Cd4 S1 Se2 Te1 (P4mm) was studied in PET-MAD-S 1.6 (machine-learned potential), where its E$_f$ equals -0.59 eV atom⁻¹. Within WC, Cu3 O4 Sr1 (Cmmm) is found to have a magnetic moment per atom of 0.00 Bohr magnetons per atom. YMn2Cu (R3m) was studied in AM05, where its computed bandgap energy equals 0.00 eV. ordered Ti$_{0.5}$Hf$_{0.5}$Ir (P4/mmm) was studied in SevenNet-l3i5 (machine-learned potential), where its atomic volume equals 16.5 Å^3/atom. Ca1 In2 O6 Sn1 (R3) (at 3 GPa) was studied in r²SCAN, where its wavenumber of the lowest-lying optical phonon at the Brillouin zone centre (negative if imaginary) equals 138.0 cm^-1. Ag1 In1 Zn1 Zr1 (P4mm) was studied in HISS, where its computed bandgap energy equals 0.00 eV. Within r²SCAN, Lu1 O4 Sb1 (I4$_1$/a) (on the lattice of LaSbO4) (remark: without LO-TO splitting) is found to have a highest-frequency Γ mode without LO–TO splitting of 640 cm^-1. Within MACE-MPA-0 (machine-learned potential), Cl6 Hg1 Na2 Pb1 (R3) (+1.5% uniaxial strain along [1-100]) is found to have a strain-induced change in total energy of 0.351 meV/atom and a σ$_{uniaxial}$ (tensile > 0) of 0.264 GPa. Au2 Ba1 Se1 Si1 Te3 (P1) (-1.6% uniaxial strain along [100]) was studied in HSE, where its computed bandgap energy equals 1.35 eV. Within AM05, B5N2SbPAs (Cm) (remark: doubtful: it includes the strain energy of another functional's geometry) is found to have a ΔH$_{mix}$ relative to B$_5$N$_2$P$_2$As (Cm) and B$_5$N$_2$Sb$_2$As (Cm) of 12.64 meV/atom. O3 Pb1 Zn1 (R32) was studied in r²SCAN, where its atomic volume equals 12.3 Å^3/atom. Within SCAN, Ti3Mo2Ge3C8 (P3m1) (remark: doubtful: it includes the strain energy of another functional's geometry) is found to have an E$_f$ of 0.25 eV atom⁻¹. Within GGA-PBEsol, Cd1 Zr4 (I4/mmm) is found to have a bulk modulus B of 96 GPa. Within GGA-PBEsol, K3RbSr4Bi4 (I4mm) is found to have a transverse acoustic velocity v$_T$ in polycrystalline form of 1.167 km/s and a Debye temperature derived from elastic moduli of 109.5 K. Ag4 Al1 (Immm) was studied in r²SCAN (remark: without LO-TO splitting), where its highest-frequency Γ mode without LO–TO splitting equals 210 cm^-1. Within WC, ScGaAl2N4 (P3m1) (at 6 GPa) is found to have a computed bandgap energy of 3.01 eV. Fe3 Ge2 Pb1 (P-6m2) was studied in MACE-MPA-0 (machine-learned potential), where its second-order elastic constant C$_{44}$ equals 28.09 GPa, its VRH Poisson's ratio equals 0.305, its longitudinal wave velocity of the polycrystalline aggregate equals 4.174 km/s, its transverse acoustic velocity v$_T$ in polycrystalline form equals 2.211 km/s and its Debye temperature derived from elastic moduli equals 287.8 K. LaSc2NC2 (P-3m1) was studied in mBEEF, where its atomic volume equals 14.5 Å^3/atom. Within HSE, Co4 Ga3 Ge1 (P4/mmm) is found to have a computed bandgap energy of 0.00 eV. Cd1 Cu2 S2 Sn1 Te2 (Fmm2) was studied in PET-OMat-S (machine-learned potential), where its wavenumber of the lowest-lying optical phonon at the Brillouin zone centre (negative if imaginary) equals 45.25 cm^-1. BaZnOS (barium zinc oxysulfide) (P6$_3$mc) was studied in DD-r2SCANH+SOC, where its computed minimum direct band gap equals 4.400 eV. TiTaWAl (Imm2) was studied in HSEsol+SOC, where its atomic volume equals 16.0 Å^3/atom. Within HLE16, Ba1 Ga1 K1 O3 (C2/m) is found to have a mean high-frequency relative permittivity of 2.662 and a n$_∞$ (orientational average) of 1.631. Within HISS+SOC, Ir1 Pt1 (R-3m) is found to have a computed bandgap energy of 0.00 eV. Ga4 Hg1 S1 Sb4 (R3m) was studied in PET-OMat-S (machine-learned potential) (remark: without LO-TO splitting), where its highest-frequency Γ mode without LO–TO splitting equals 313 cm^-1. Ca1 H1 N1 (I4mm) (on the lattice of SrHN) was studied in HSE, where its computed bandgap energy equals 2.63 eV. B1 Ga3 N4 (P-43m) was studied in PET-OMAD-S (machine-learned potential), where its longitudinal wave velocity of the polycrystalline aggregate equals 8.131 km/s, its transverse acoustic velocity v$_T$ in polycrystalline form equals 4.633 km/s and its Debye temperature derived from elastic moduli equals 717.0 K. Within HSE06+D3, BCl (P42/nmc) (at 0.5 GPa) is found to have a lattice parameter along the a axis of 8.085 Å, a c-axis lattice parameter of 5.409 Å, a crystal density of 1.738 g/cm³, an average nearest-neighbor distance of 1.696 Å, a min. B–1NN distance of 1.679 Å and a longest B–neighbour distance in the first coordination sphere of 1.712 Å. Measurements on BCl (P42/nmc) at ambient pressure find a density of 1.724 g/cm³ (single crystal, X-ray density, single-crystal X-ray diffraction). Measurements on BCl (P42/nmc) at ambient pressure find a = 8.09, c = 5.45 Å (diffraction). Within GGA-PBEsol, Cd1 Pt2 Rh1 (C2/m) is found to have an atomic volume of 15.3 Å^3/atom. F3 In1 V1 (Pm-3m) was studied in PBEsol+SOC, where its highest spin moment of any atom equals 2.604 μ_B and its largest absolute orbital contribution to an atom's magnetic moment equals 0.039 μ_B. Ag2 La1 Si2 (I4/mmm) was studied in r²SCAN, where its wavenumber of the lowest-lying optical phonon at the Brillouin zone centre (negative if imaginary) equals 93.83 cm^-1. Ni4 O8 Si1 Sn1 (F-43m) was studied in rigid-ion Morse (force field), where its atomic volume equals 10.5 Å^3/atom.